Simulation summary

Compound, Space group, System, experimental value, Theory, Result
sodium azide, "R-3m, no. 166", -, -, MACE-MPA-0+D3(BJ) (machine-learned potential), "elastic constant C44 15.07 GPa; Voigt-Reuss-Hill Poisson ratio ν_VRH 0.300; speed of sound (longitudinal, polycrystalline) 5.581 km/s; isotropic aggregate VS 2.984 km/s; θD from elastic constants 398.7 K"
zircon-type yttrium(III) phosphate, -, -, -, PET-OMAD-S (machine-learned potential), "elastic constant C44 72.06 GPa; Voigt-Reuss-Hill Poisson ratio ν_VRH 0.301; speed of sound (longitudinal, polycrystalline) 7.327 km/s; isotropic aggregate VS 3.906 km/s; θD from elastic constants 569.3 K"
In4P3Sb, I-42m, -, -, GFN1-xTB (tight binding), "elastic constant C44 23.01 GPa; Voigt-Reuss-Hill Poisson ratio ν_VRH 0.367; hardness (Vickers, empirical estimate) 2.773 GPa; speed of sound (longitudinal, polycrystalline) 4.195 km/s; isotropic aggregate VS 1.922 km/s; θD from elastic constants 212.0 K"
NbTiCN, P3m1, -, "NbTiCN (alloy, Fm-3m): Poisson's ratio = 0.22 (sound velocity)", SevenNet-0 (machine-learned potential), "elastic constant C44 73.52 GPa; Voigt-Reuss-Hill Poisson ratio ν_VRH 0.304; speed of sound (longitudinal, polycrystalline) 8.021 km/s; isotropic aggregate VS 4.253 km/s; θD from elastic constants 640.1 K"
B3 In1 P4, "P-4m2, no. 115", -, -, PET-OMat-S (machine-learned potential), "elastic constant C44 72.99 GPa; Voigt-Reuss-Hill Poisson ratio ν_VRH 0.258; hardness (Vickers, empirical estimate) 10.12 GPa; speed of sound (longitudinal, polycrystalline) 7.304 km/s; isotropic aggregate VS 4.170 km/s; θD from elastic constants 564.5 K"
Co6 Mo1 Ti1, "P-6m2, no. 187", -, -, SevenNet-l3i5 (machine-learned potential), "elastic constant C44 55.69 GPa; Voigt-Reuss-Hill Poisson ratio ν_VRH 0.372; speed of sound (longitudinal, polycrystalline) 5.695 km/s; isotropic aggregate VS 2.571 km/s; θD from elastic constants 382.2 K"
scheelite-type SrMoO4, I41/a, -, "C44 = 35 GPa (tetragonal), Poisson's ratio = 0.3, longitudinal speed of sound = 5.079 km/s (Hill average from single-crystal elastic constants, ultrasonic pulse), transverse speed of sound = 2.83 km/s (298 K, Hill average from single-crystal elastic constants, ultrasonic pulse), Debye temperature = 373 K (calorimetric, relaxation calorimetry)", PET-OMAD-S (machine-learned potential), "elastic constant C44 33.03 GPa; Voigt-Reuss-Hill Poisson ratio ν_VRH 0.298; speed of sound (longitudinal, polycrystalline) 4.854 km/s; isotropic aggregate VS 2.606 km/s; θD from elastic constants 356.4 K"
rocksalt calcium monoselenide, "Fm-3m, no. 225", at 2 GPa, -, PBEsol, "elastic constant C44 27.54 GPa; Voigt-Reuss-Hill Poisson ratio ν_VRH 0.242; speed of sound (longitudinal, polycrystalline) 5.221 km/s; isotropic aggregate VS 3.047 km/s; θD from elastic constants 347.0 K"
Be1 Li1 P1 S4, "I-4, no. 82", -, -, PET-OMat-S (machine-learned potential), "elastic constant C44 29.32 GPa; Voigt-Reuss-Hill Poisson ratio ν_VRH 0.261; speed of sound (longitudinal, polycrystalline) 5.475 km/s; isotropic aggregate VS 3.113 km/s; θD from elastic constants 382.8 K"
LaB2C2, P4/mbm, -, -, PET-OMAD-S (machine-learned potential), "elastic constant C44 76.40 GPa; Voigt-Reuss-Hill Poisson ratio ν_VRH 0.230; speed of sound (longitudinal, polycrystalline) 7.535 km/s; isotropic aggregate VS 4.460 km/s; θD from elastic constants 652.7 K"
L12 Ag3Mg, -, -, -, PBEsol, "elastic constant C44 51.24 GPa; Voigt-Reuss-Hill Poisson ratio ν_VRH 0.344; speed of sound (longitudinal, polycrystalline) 4.049 km/s; isotropic aggregate VS 1.975 km/s; θD from elastic constants 257.0 K"
As1 Cs1 Sn1, "P63mc, no. 186", -, -, PET-MAD-S 1.6 (machine-learned potential), "elastic constant C44 16.36 GPa; Voigt-Reuss-Hill Poisson ratio ν_VRH 0.240; speed of sound (longitudinal, polycrystalline) 2.898 km/s; isotropic aggregate VS 1.696 km/s; θD from elastic constants 169.3 K"
Mo, Im-3m, -, "C44 = 109 GPa (body-centered cubic, quoted earlier experiment), Poisson's ratio = 0.307, longitudinal speed of sound = 6250 m/s (298 K), transverse speed of sound = 3.4 km/s (293 K), Debye temperature = 440 K (calorimetric, isotope 100Mo, reprocessed to remove carbon, steady-state calorimetry)", PBEsol, "elastic constant C44 109.8 GPa; Voigt-Reuss-Hill Poisson ratio ν_VRH 0.301; speed of sound (longitudinal, polycrystalline) 6.599 km/s; isotropic aggregate VS 3.523 km/s; θD from elastic constants 471.3 K"
In2 P1 Sb1, "P-4m2, no. 115", -, -, PBEsol, "elastic constant C44 31.14 GPa; Voigt-Reuss-Hill Poisson ratio ν_VRH 0.299; hardness (Vickers, empirical estimate) 3.706 GPa; speed of sound (longitudinal, polycrystalline) 3.999 km/s; isotropic aggregate VS 2.143 km/s; θD from elastic constants 230.1 K"
N3 Ti1 V1 Zr1, "I4mm, no. 107", -, -, PET-OMAD-S (machine-learned potential), "elastic constant C44 90.73 GPa; Voigt-Reuss-Hill Poisson ratio ν_VRH 0.272; speed of sound (longitudinal, polycrystalline) 8.233 km/s; isotropic aggregate VS 4.604 km/s; θD from elastic constants 708.0 K"
Ga1 Ni2 Ta1, "Fm-3m, no. 225", -, -, PBEsol, elastic constant C44 93.26 GPa; Voigt-Reuss-Hill Poisson ratio ν_VRH 0.401
Hf1 Pt1 Ru1 Si2, "I-4m2, no. 119", -, -, PET-OMAD-S (machine-learned potential), "elastic constant C44 92.58 GPa; Voigt-Reuss-Hill Poisson ratio ν_VRH 0.299; speed of sound (longitudinal, polycrystalline) 5.292 km/s; isotropic aggregate VS 2.833 km/s; θD from elastic constants 380.0 K"
HfNbN2, P-6m2, -, -, PET-OMAD-S (machine-learned potential), "elastic constant C44 126.6 GPa; Voigt-Reuss-Hill Poisson ratio ν_VRH 0.278; speed of sound (longitudinal, polycrystalline) 6.268 km/s; isotropic aggregate VS 3.475 km/s; θD from elastic constants 520.1 K"
Ag1 Al1 Cu1, "F-43m, no. 216", -, -, PBEsol, "elastic constant C44 7.72 GPa; Drude ħω_p (rms average over x, y and z) 9.200 eV; bulk resistivity × MFP, directional mean 6.952 10⁻¹⁶ Ω m²; Voigt-Reuss-Hill Poisson ratio ν_VRH 0.456; speed of sound (longitudinal, polycrystalline) 4.125 km/s; isotropic aggregate VS 1.171 km/s"
BaAlGa, P-6m2, -, -, PET-OMAD-S (machine-learned potential), "elastic constant C44 21.66 GPa; Voigt-Reuss-Hill Poisson ratio ν_VRH 0.237; speed of sound (longitudinal, polycrystalline) 3.788 km/s; isotropic aggregate VS 2.223 km/s; θD from elastic constants 239.2 K"
bcc elemental sodium, -, -, "C44 = 4 GPa (single crystal), Poisson's ratio = 0.315", optB88-vdW, elastic constant C44 7.03 GPa; Voigt-Reuss-Hill Poisson ratio ν_VRH 0.308
3R-copper(I) gallium oxide, -, at 20 GPa, -, PET-OMAD-S (machine-learned potential), elastic constant C44 7.83 GPa; Voigt-Reuss-Hill Poisson ratio ν_VRH 0.412
C2 N1 Ru1 Ti2, "P-3m1, no. 164", -, -, PET-OMat-S (machine-learned potential), "elastic constant C44 171.2 GPa; Voigt-Reuss-Hill Poisson ratio ν_VRH 0.303; speed of sound (longitudinal, polycrystalline) 8.155 km/s; isotropic aggregate VS 4.333 km/s; θD from elastic constants 671.0 K"
Ge2 Ru1 W1, "Fm-3m, no. 225", -, -, PBEsol, "elastic constant C44 36.71 GPa; Voigt-Reuss-Hill Poisson ratio ν_VRH 0.396; speed of sound (longitudinal, polycrystalline) 4.842 km/s; isotropic aggregate VS 2.007 km/s; θD from elastic constants 278.6 K"
B1 Ga1 P2, "P-4m2, no. 115", -, -, PET-OMAD-S (machine-learned potential), "elastic constant C44 86.62 GPa; Voigt-Reuss-Hill Poisson ratio ν_VRH 0.245; hardness (Vickers, empirical estimate) 10.63 GPa; speed of sound (longitudinal, polycrystalline) 7.372 km/s; isotropic aggregate VS 4.284 km/s; θD from elastic constants 568.6 K"
Ga3AlP4, R3m, -, -, PET-OMAD-S (machine-learned potential), "elastic constant C44 38.66 GPa; Voigt-Reuss-Hill Poisson ratio ν_VRH 0.265; hardness (Vickers, empirical estimate) 6.683 GPa; speed of sound (longitudinal, polycrystalline) 6.118 km/s; isotropic aggregate VS 3.458 km/s; θD from elastic constants 420.5 K"
B2 TiFe, -, -, "C44 = 74.9 GPa (B2 (CsCl type), ultrasonic resonance and velocity), Debye temperature = 529 K (CsCl type, Mossbauer lattice temperature from 78-295 K slope, bare Fe atom mass assumed, 57Fe Mossbauer recoil-free fraction)", PBEsol, "elastic constant C44 76.46 GPa; Voigt-Reuss-Hill Poisson ratio ν_VRH 0.292; speed of sound (longitudinal, polycrystalline) 7.052 km/s; isotropic aggregate VS 3.823 km/s; θD from elastic constants 549.1 K"
Al1 Cu1 Ta2, "P4/mmm, no. 123", -, -, PET-OMat-S (machine-learned potential), "elastic constant C44 106.4 GPa; Voigt-Reuss-Hill Poisson ratio ν_VRH 0.337; speed of sound (longitudinal, polycrystalline) 4.540 km/s; isotropic aggregate VS 2.254 km/s; θD from elastic constants 299.6 K"
tantalum monophosphide, "I41md, no. 109", at 4 GPa, -, PBEsol, "elastic constant C44 120.6 GPa; Voigt-Reuss-Hill Poisson ratio ν_VRH 0.274; speed of sound (longitudinal, polycrystalline) 5.907 km/s; isotropic aggregate VS 3.296 km/s; θD from elastic constants 441.1 K"
GaAl2As2Sb, I-4m2, -, -, PET-OMat-S (machine-learned potential), "elastic constant C44 42.52 GPa; Voigt-Reuss-Hill Poisson ratio ν_VRH 0.254; hardness (Vickers, empirical estimate) 5.065 GPa; speed of sound (longitudinal, polycrystalline) 4.896 km/s; isotropic aggregate VS 2.812 km/s; θD from elastic constants 314.7 K"
B2 ZrRu, Pm-3m, -, -, PBEsol, "elastic constant C44 68.84 GPa; Voigt-Reuss-Hill Poisson ratio ν_VRH 0.312; speed of sound (longitudinal, polycrystalline) 5.757 km/s; isotropic aggregate VS 3.011 km/s; θD from elastic constants 390.8 K"
I1 P1 Sr2, "R-3m, no. 166", -, -, PET-OMAD-S (machine-learned potential), "elastic constant C44 17.38 GPa; Voigt-Reuss-Hill Poisson ratio ν_VRH 0.243; speed of sound (longitudinal, polycrystalline) 3.582 km/s; isotropic aggregate VS 2.087 km/s; θD from elastic constants 214.3 K"